First-principles data

C2 Hf1 Nb1 Ta1 (Imm2), biaxial ε_∥ = +2%, (001) plane
functional: r2SCAN
cell parameter a: 3.281 Å
lattice parameter b: 4.440 Å
c-axis lattice parameter: 9.714 Å
mass density: 11.18 g/cm3
mean nearest-neighbor separation: 2.206 Å
minimum distance from Ta to its nearest neighbors: 2.177 Å

Ca3 S2 Sr1 Te2 (Cmmm), biaxial ε_∥ = -0.75%, (001) plane
functional: r2SCAN
cell parameter a: 8.601 Å
lattice parameter b: 12.34 Å
c-axis lattice parameter: 4.353 Å
mass density: 3.789 g/cm3
mean nearest-neighbor separation: 3.039 Å
minimum distance from Sr to its nearest neighbors: 3.104 Å

zinc metastannate (ZnSnO₃) (C2/m)
functional: r2SCAN
cell parameter a: 12.83 Å
lattice parameter b: 3.226 Å
c-axis lattice parameter: 6.079 Å
mass density: 6.320 g/cm3
mean nearest-neighbor separation: 1.959 Å
conventional unit cell angle β: 104.2 deg

Al4 Ir3 Pt1 (P4/mmm)
functional: r2SCAN
cell parameter a: 2.921 Å
c-axis lattice parameter: 12.85 Å
mass density: 13.32 g/cm3
mean nearest-neighbor separation: 2.605 Å

chromium silicon telluride (CrSiTe₃) (R3̄), uniaxial strain ε = +0.8% along [11̄00]
functional: r²SCAN+D3(BJ)
cell parameter a: 6.835 Å
c-axis lattice parameter: 20.74 Å
mass density: 5.524 g/cm3
mean nearest-neighbor separation: 2.521 Å
minimum distance from Si to its nearest neighbors: 2.270 Å
maximum first-shell Si–neighbour separation r_max: 2.522 Å
measured: unstrained CrSiTe3 (hexagonal, R-3): density = 5.621 g/cm³ (calculated from X-ray cell); unstrained CrSiTe3 (rhombohedral layered, R-3): a = 6.76, c = 20.67 Å (hexagonal setting, X-ray diffraction)

Ti3VCN (Imm2)
functional: r2SCAN
cell parameter a: 4.039 Å
lattice parameter b: 4.221 Å
c-axis lattice parameter: 8.740 Å
mass density: 4.916 g/cm3
mean nearest-neighbor separation: 2.025 Å

BeO (P42/mnm), at 10 GPa
functional: r2SCAN
cell parameter a: 4.536 Å
c-axis lattice parameter: 2.655 Å
mass density: 3.041 g/cm3
mean nearest-neighbor separation: 1.591 Å
minimum distance from Be to its nearest neighbors: 1.591 Å
maximum first-shell Be–neighbour separation r_max: 1.649 Å
measured: BeO (rutile, P42/mnm) at ambient pressure: density = 2.69 g/cm³ (high-temperature form, above about 2050 C); BeO (β, P42/mnm) at ambient pressure: a = 4.75, c = 2.74 Å

Cs2 Mo1 O2 S2 (C2/c), biaxial ε_∥ = -1.2%, (001) plane
functional: r2SCAN
cell parameter a: 11.83 Å
lattice parameter b: 7.639 Å
c-axis lattice parameter: 10.16 Å
mass density: 3.796 g/cm3
mean nearest-neighbor separation: 2.260 Å
minimum distance from Cs to its nearest neighbors: 3.067 Å

Au1 Sc1 Zn1 Zr1 (P4mm)
functional: r2SCAN
cell parameter a: 3.339 Å
c-axis lattice parameter: 6.797 Å
mass density: 8.734 g/cm3
mean nearest-neighbor separation: 2.874 Å

wurtzite indium arsenide, uniaxial strain ε = -0.8% along [0001]
functional: r2SCAN
cell parameter a: 4.318 Å
c-axis lattice parameter: 7.026 Å
mass density: 5.554 g/cm3
mean nearest-neighbor separation: 2.641 Å
minimum distance from As to its nearest neighbors: 2.641 Å
maximum first-shell As–neighbour separation r_max: 2.642 Å
measured: unstrained InAs (F-43m): density = 5.67 g/cm³; unstrained InAs (wurtzite, P63mc): a = 4.274 Å

tolovkite (IrSbS) (P213)
functional: r2SCAN
cell parameter a: 6.074 Å
mass density: 10.26 g/cm3
mean nearest-neighbor separation: 2.485 Å
measured: a = 6.036 Å (pyrite type, 298 K, ordered), density = 10.5 g/cm³ (tolovkite, calculated from X-ray cell)

Hf1 S2 Sn1 Te2 (P3m1), uniaxial strain ε = +3% along [112̄0]
functional: r²SCAN+D3(BJ)
cell parameter a: 3.837 Å
mass density: 6.150 g/cm3
mean nearest-neighbor separation: 2.676 Å
minimum distance from S to its nearest neighbors: 2.543 Å
maximum first-shell S–neighbour separation r_max: 2.665 Å
strain averaged over the two transverse directions: -0.845 %

In3GaP3As (Amm2)
functional: HSE06
cell parameter a: 4.135 Å
lattice parameter b: 8.256 Å
c-axis lattice parameter: 11.71 Å
mass density: 4.835 g/cm3
mean nearest-neighbor separation: 2.475 Å
minimum distance from Ga to its nearest neighbors: 2.399 Å

Ca1 In2 O1 S3 (Cm)
functional: r2SCAN
cell parameter a: 13.14 Å
lattice parameter b: 3.779 Å
c-axis lattice parameter: 6.218 Å
mass density: 4.270 g/cm3
mean nearest-neighbor separation: 2.385 Å
conventional unit cell angle β: 105.8 deg

Ga1 Ge2 Sb1 (I4̄2d)
functional: r2SCAN
cell parameter a: 5.917 Å
c-axis lattice parameter: 11.89 Å
mass density: 5.371 g/cm3
mean nearest-neighbor separation: 2.520 Å
minimum distance from Sb to its nearest neighbors: 2.671 Å
maximum first-shell Sb–neighbour separation r_max: 2.671 Å

Ag2 Au1 Mg3 Pd6 (C2/m), biaxial ε_∥ = +0.8%, (001) plane
functional: r2SCAN
cell parameter a: 9.514 Å
lattice parameter b: 5.891 Å
c-axis lattice parameter: 6.879 Å
mass density: 9.735 g/cm3
mean nearest-neighbor separation: 2.763 Å
minimum distance from Ag to its nearest neighbors: 2.756 Å